Crystal & Space group & Theory & Result & experiment \\
\hline
CeCuSn & P63/mmc & DFT-r2SCAN & net magnetic moment 0.35 μB per atom & saturation moment per atom = 0.3333 μB (in a saturating field, 5 K, VSM magnetisation at 80 kOe) \\
C$_{14}$H$_{26}$N$_4$O$_8$S & P1 & r2SCAN+rVV10 & energy above hull 183 meV/atom; cohesive energy 4.44 eV/atom; density 1.47 g/cm³ & - \\